Compound & Space group & System & Functional & Remark & Result & measured \\
\hline
K3P & P63/mmc & - & HSE06 with spin-orbit coupling & - & excess of the least direct gap over the band gap by HSE06 with spin-orbit coupling 0.07 eV; narrowing of HSE06's band gap by spin-orbit coupling 0.00 eV & - \\
orthorhombic TiP$_2$S$_6$ & Fdd2 & - & r2SCANh & - & calculated least direct gap 2.32 eV; density 2.13 g/cm³; energy above competing phases -46 meV/atom & - \\
monoclinic AlCo$_2$LaO$_5$ & P2$_1$/c & - & r2SCAN+U & - & volume 11.7 Å³/atom & - \\
trigonal bismuth & P$\bar{3}$m1 & - & r2SCAN+rVV10 & - & shear modulus 9 GPa; Young's modulus 24 GPa & Bi (R-3m): shear modulus 12.16 GPa (slowly cooled), Young's modulus 31.7 GPa (in tension) \\
monoclinic IrCr$_2$Se$_5$ & P2$_1$/m & - & r2SCAN+rVV10 & - & magnetic moment 0.00 μB/atom & - \\
monoclinic SnCu$_3$O$_4$ & P2$_1$/c & - & r2SCAN+rVV10 & the magnetic order is undecided & magnetic moment 0.12 μB/atom & - \\
LiSi2BN4 & I-4 & - & HSE06 & - & calculated band gap 4.40 eV & - \\
triclinic Ge$_5$C$_2$F$_2$ & P$\bar{1}$ & - & r2SCAN+rVV10 & - & formation energy -0.67 eV/atom & - \\
MnPd4H & Amm2 & - & r2SCAN & - & volume 12.9 Å³/atom & - \\
hexagonal Ni$_3$Fe$_3$LiSiP$_3$ & P$\bar{6}$m2 & - & r2SCAN & - & calculated band gap 0.00 eV & - \\
trigonal ordered CdSe$_{0.8}$S$_{0.2}$ & P3m1 & - & r2SCAN+rVV10 & - & formation energy -0.73 eV/atom & - \\
trigonal MoLa$_2$O$_6$ & P$\bar{3}$m1 & (11$\bar{2}$1) surface plane & r2SCAN & perhaps lowered by a distortion & surface energy 0.77 J/m2 & - \\
tetragonal nickel selenide & P4$_2$/mmc & - & r2SCAN & - & volume 18.5 Å³/atom & NiSe (P63/mmc): volume 15.51 Å³/atom (diffraction) \\
tetragonal Nb$_{10}$Cu$_9$F$_{60}$ & I4/m & - & r2SCAN+U & - & volume 24.4 Å³/atom & - \\
monoclinic Tm$_2$Sr$_3$Si$_5$ & P2$_1$/m & - & r2SCAN & - & volume 24.4 Å³/atom & - \\
trigonal Mg$_2$Si$_2$B$_3$F$_{21}$ & P3 & - & r2SCAN & - & density 2.64 g/cm³; energy above competing phases 67 meV/atom; cohesive energy 5.07 eV/atom & - \\